Simulation summary

| Crystal | Theory | Calculated energy band gap [eV] | experiment |
|---|---|---|---|
| TiSi2-type RuAl2 | HISS | 0.8 | band gap 0.3 eV (polycrystal, 95% dense, Arrhenius fit of resistivity above 500 K) |